Calculated properties

According to HSE06+D3(BJ)-ATM, TiSi$_2$O$_6$ (C2) (+2% (100) biaxial strain, out-of-plane dimension fixed) has a computed smallest direct gap of 6.091 eV.
According to DFT-PBE, BaCdAsF (P4/nmm) (remark: doubtful: it includes the strain energy of another functional's geometry) has a formation energy of -1.98 eV/atom.
At the RPBE level, SrHfSb$_6$ (Cm) shows a computed band gap of 0.00 eV.
According to DFT (LDA), Ga$_3$Li (Pm$\bar{3}$m) (under biaxial strain of -0.8% in the (111) plane) (remark: doubtful) has a mean Fermi velocity of 12.63 10⁵ m/s.
At the DFT-PBE level, Co$_4$B$_3$ (C2/c) (under biaxial strain of +3% in the (100) plane) shows a volume of 8.6 Å³/atom.
At the DFT-PBE level, Sc$_2$TaNbO$_8$ (P2) (under +4.5% shear between [010] and [100]) shows a computed band gap of 3.71 eV.
According to DFT-PBE, Ge$_3$Si$_{11}$ (Imm2) (+1.5% [100] uniaxial strain) has an electron effective mass of 0.30 m_e.
Experimentally, IrS2 (Pnma) has an optical gap of 0.9 eV (orthorhombic, polycrystal, p-type). At the HSE03 level, IrS2 (Pnma) shows a computed smallest direct gap of 1.005 eV.
According to DFT-PBEsol, BST 50/50 (P4/mmm) (+1.5% [001] uniaxial strain) has an energy relative to the unstrained cell of 2.138 meV/atom and a uniaxial stress, positive in tension of 3.863 GPa.
Experimentally, unstrained BaFCl (P4/nmm) has a volume of 23.56 Å³/atom (diffraction). At the AM05 level, matlockite-type BaFCl (P4/nmm) (+1% [110] uniaxial strain) shows a volume of 23.6 Å³/atom.
At the HSEsol level, manganese metagermanate (R3c) (pressurized to 10 GPa) (remark: not the ground state) shows a computed band gap of 2.72 eV.
According to DFT-PBEsol, ZrO2 (P42/nmc) (-2.4% biaxial strain in the (001) plane) has an energy relative to the unstrained cell of 24.37 meV/atom and a mean in-plane stress, positive in tension of -14.71 GPa.
According to DFT-PBE, GeSn$_2$SiO$_8$ (C2/m) (at the lattice parameters of HfSn$_2$SiO$_8$) has a mean distance to the nearest neighbour of 1.930 Å and a mean distance from the Ge site to its 6 nearest neighbours of 1.999 Å.
According to DFT-PBEsol, a 2D sheet of SnPtSSe$_3$ (remark: doubtful) has an ionization potential of 5.46 eV.
At the DFT-PBEsol level, CdMnTe$_2$ (R3m) (pressurized to 1.5 GPa) shows a magnetic moment of 1.25 μB/atom.
At the DFT-PBE level, BiScO3 (R-3c) (remark: without LO-TO splitting) shows a highest zone-center phonon of 646 cm-1.
At the DFT (r2SCAN) level, KLaSn2O6 (P4/mmm) (+2.4% biaxial strain in the (001) plane) shows an energy relative to the unstrained cell of 14.44 meV/atom and a mean in-plane stress, positive in tension of 7.210 GPa.
According to PBE+U, Y2Mn3Sb3O14 (C2/m) has a volume of 12.4 Å³/atom.
In the lab, Cu (Fm-3m) shows a bulk modulus of 137.8 GPa. At the rVV10 level, face-centered cubic copper shows a bulk modulus of 137 GPa.
According to PBE+D3, In$_2$Ga$_2$AlN$_5$ (C222) has an electron effective mass of 0.11 m_e.
According to DFT (LDA), WMoTe4 (Cm) (at 2 GPa) has a volume of 23.6 Å³/atom.
At the DFT (r2SCAN) level, WRu (P4/mmm) (remark: without LO-TO splitting) shows a highest zone-center phonon of 210 cm-1.
When LaFeO3 (orthorhombic perovskite, Pnma) is measured, the saturation moment per atom is 0.0088 μB (single crystal, in a saturating field, weak ferromagnetic moment of canted antiferromagnet, bulk). According to DFT-PBE, rhombohedral lanthanum orthoferrite has a magnetic moment of 0.65 μB/atom.
At the DFT (r2SCAN) level, a 2D sheet of thallous iodide (biaxial strain ε$_∥$ = +1%) shows a lowest optical phonon at the zone centre (negative if imaginary) of 20.25 cm⁻¹.
According to DFT-PBE, YGa2N3 (Cmcm) has a formation energy of -0.44 eV/atom.
At the DFT-PBEsol level, TaWC$_2$ (P3m1) shows a density of states within about 0.2 eV of the Fermi level of 0.590 states/eV per atom and a mean Fermi velocity of 3.719 10⁵ m/s.
As measured, Zr2InC (P63/mmc) has a = 3.34, c = 14.91 Å (MAX phase) and a density of 7.1 g/cm³ (theoretical density from lattice parameters). According to DFT (r2SCAN), Zr$_2$InC MAX phase (P6$_3$/mmc) has a lattice constant a of 3.364 Å, a lattice constant c of 15.04 Å, a density of 6.970 g/cm³, a mean distance to the nearest neighbour of 2.523 Å, a shortest distance from In to its first shell of neighbours of 3.184 Å and a longest distance from In to its first shell of neighbours of 3.364 Å.
According to GFN1-xTB (tight binding), Mo2S3Se (P3m1) (remark: doubtful: it relaxed to a cell whose proportions differ from the given one's by over 8%) has a volume of 18.5 Å³/atom.
At the DFT-PBEsol level, LiCaP (P$\bar{6}$2m) (under biaxial strain of +1% in the (0001) plane) shows a volume of 19.2 Å³/atom.
At the PBE+D3(BJ) level, NbWMo$_2$S$_8$ (Cm) (-1.2% [010] uniaxial strain) shows a lattice constant a of 11.91 Å, a lattice constant b of 3.160 Å, a lattice constant c of 11.12 Å, a density of 5.827 g/cm³, a mean distance to the nearest neighbour of 2.404 Å and a shortest distance from W to its first shell of neighbours of 2.397 Å.
At the MACE-MPA-0 (machine-learned potential) level, Mo1 Si6 V1 Zr1 (P2, #3) (remark: without LO-TO splitting) shows a highest zone-center phonon of 395 cm-1.
According to DFT (LDA), HfZr$_2$S$_6$ (P$\bar{3}$m1) (-3.6% (10$\bar{1}$0) biaxial strain, out-of-plane dimension fixed) has a computed band gap of 0.00 eV.